{"compound": "MnFeCoSi", "space_group": "F-43m", "method": "r2SCAN", "maximum local magnetic moment [μ_B]": 2.82, "Js [T]": 1.08, "absolute DOS spin polarization at EF [%]": 98, "energy by which FM order is favored over the best competing order [meV per magnetic atom]": 59, "experiment": "ordered moment 2.22 μB (polycrystal, for Mn, 295 K, XMCD sum rules), saturation moment per atom 1.025 μB (5 K, SQUID magnetometry)"}
{"compound": "ZrZn", "space_group": "R-3m", "method": "r2SCAN+rVV10", "maximum local magnetic moment [μ_B]": 0.67, "Js [T]": 0.06, "absolute DOS spin polarization at EF [%]": 3, "energy by which FM order is favored over the best competing order [meV per magnetic atom]": 50}
{"compound": "KNb2MoF6", "space_group": "R-3m", "method": "r2SCAN+U", "remark": "the magnetic order is undecided", "maximum local magnetic moment [μ_B]": 3.86, "Js [T]": 0.01, "absolute DOS spin polarization at EF [%]": 10}
{"compound": "CrSbTe", "space_group": "Pmn2_1", "method": "r2SCAN+rVV10", "maximum local magnetic moment [μ_B]": 3.08, "Js [T]": 0.47, "absolute DOS spin polarization at EF [%]": 51, "energy by which FM order is favored over the best competing order [meV per magnetic atom]": 7.4}
{"compound": "CrI3", "space_group": "C2/m", "method": "r2SCAN+rVV10", "remark": "the magnetic order is undecided", "maximum local magnetic moment [μ_B]": 3.06, "Js [T]": 0.26, "energy by which FM order is favored over the best competing order [meV per magnetic atom]": 0.0, "experiment": "CrI3 (R-3): ordered moment 3 μB (for Cr, 4 K, neutron powder diffraction); CrI3 (phase not stated): saturation magnetisation 0.269 T (1.5 K)"}
{"compound": "SmCoBi", "space_group": "F-43m", "method": "r2SCAN", "remark": "4f moments left out", "maximum local magnetic moment [μ_B]": 1.46, "Js [T]": 0.00, "absolute DOS spin polarization at EF [%]": 0.0, "energy by which FM order is favored over the best competing order [meV per magnetic atom]": -26}
{"compound": "U2As3", "space_group": "P4/nmm", "method": "PBE", "maximum local magnetic moment [μ_B]": 1.95, "Js [T]": 0.00, "absolute DOS spin polarization at EF [%]": 0.0, "energy by which FM order is favored over the best competing order [meV per magnetic atom]": -7}
{"compound": "TiMnCoSi", "space_group": "P4_2/mmc", "method": "r2SCAN", "maximum local magnetic moment [μ_B]": 0.66, "Js [T]": 0.00, "absolute DOS spin polarization at EF [%]": 100}
{"compound": "CoSO4·H2O", "space_group": "C2/c", "method": "r2SCAN+U+rVV10", "maximum local magnetic moment [μ_B]": 2.63, "Js [T]": 0.00, "energy by which FM order is favored over the best competing order [meV per magnetic atom]": -6}
{"compound": "YFeC2", "space_group": "Amm2", "method": "r2SCAN", "maximum local magnetic moment [μ_B]": 1.80, "Js [T]": 0.00, "absolute DOS spin polarization at EF [%]": 0.0, "energy by which FM order is favored over the best competing order [meV per magnetic atom]": -29}
{"compound": "Np3Ni20B6", "space_group": "Fm-3m", "method": "r2SCAN", "remark": "the magnetic order is undecided", "maximum local magnetic moment [μ_B]": 2.96, "Js [T]": 0.37, "absolute DOS spin polarization at EF [%]": 15}
{"compound": "Mn2Co2Zn", "space_group": "P4_12_12", "method": "r2SCAN", "maximum local magnetic moment [μ_B]": 3.61, "Js [T]": 1.93, "absolute DOS spin polarization at EF [%]": 32, "energy by which FM order is favored over the best competing order [meV per magnetic atom]": 68}
{"compound": "Ni3OsO6", "space_group": "R3", "method": "r2SCAN+U", "maximum local magnetic moment [μ_B]": 1.64, "Js [T]": 0.00, "absolute DOS spin polarization at EF [%]": 100}
{"compound": "VPSe3", "space_group": "P312", "method": "r2SCAN+rVV10", "maximum local magnetic moment [μ_B]": 2.27, "Js [T]": 0.00, "energy by which FM order is favored over the best competing order [meV per magnetic atom]": -169}
{"compound": "Nb3Co10Al8Ge3", "space_group": "P-4m2", "method": "r2SCAN", "maximum local magnetic moment [μ_B]": 0.65, "Js [T]": 0.00, "absolute DOS spin polarization at EF [%]": 0.0, "energy by which FM order is favored over the best competing order [meV per magnetic atom]": -6.2}
{"compound": "TiMnSb2", "space_group": "P-3m1", "method": "r2SCAN", "maximum local magnetic moment [μ_B]": 3.93, "Js [T]": 0.60, "absolute DOS spin polarization at EF [%]": 4, "energy by which FM order is favored over the best competing order [meV per magnetic atom]": 30}
{"compound": "W2Mn7B6", "space_group": "P-42_1m", "method": "r2SCAN", "maximum local magnetic moment [μ_B]": 2.31, "Js [T]": 1.17, "absolute DOS spin polarization at EF [%]": 42, "energy by which FM order is favored over the best competing order [meV per magnetic atom]": 9.5}
{"compound": "Mn3(BO3)2", "space_group": "Pnnm", "method": "HSE06", "maximum local magnetic moment [μ_B]": 4.26, "Js [T]": 0.00, "energy by which FM order is favored over the best competing order [meV per magnetic atom]": -26}
{"compound": "Fe8ZnC", "space_group": "C2/m", "method": "r2SCAN", "maximum local magnetic moment [μ_B]": 2.74, "Js [T]": 2.04, "absolute DOS spin polarization at EF [%]": 25, "energy by which FM order is favored over the best competing order [meV per magnetic atom]": 79}
{"compound": "TiCuAl", "space_group": "P6_3/mmc", "method": "r2SCAN", "maximum local magnetic moment [μ_B]": 0.51, "Js [T]": 0.00, "absolute DOS spin polarization at EF [%]": 0.0, "energy by which FM order is favored over the best competing order [meV per magnetic atom]": -5}
{"compound": "GdMgPtPb", "space_group": "F-43m", "method": "r2SCAN+rVV10", "maximum local magnetic moment [μ_B]": 7.09, "Js [T]": 0.00, "absolute DOS spin polarization at EF [%]": 0.0, "energy by which FM order is favored over the best competing order [meV per magnetic atom]": -5.5}
{"compound": "rhodochrosite (MnCO3)", "space_group": "R-3c", "method": "PBE", "maximum local magnetic moment [μ_B]": 4.19, "Js [T]": 0.00, "energy by which FM order is favored over the best competing order [meV per magnetic atom]": -36, "experiment": "ordered moment 5 μB (calcite, for Mn)"}
{"compound": "MnUTiO6", "space_group": "P312", "method": "r2SCAN+U", "maximum local magnetic moment [μ_B]": 4.04, "Js [T]": 0.54, "energy by which FM order is favored over the best competing order [meV per magnetic atom]": 15}
{"compound": "Ba2RhO4", "space_group": "I4/mmm", "method": "r2SCAN", "remark": "the magnetic order is undecided", "maximum local magnetic moment [μ_B]": 0.56, "Js [T]": 0.12, "absolute DOS spin polarization at EF [%]": 84, "energy by which FM order is favored over the best competing order [meV per magnetic atom]": 1}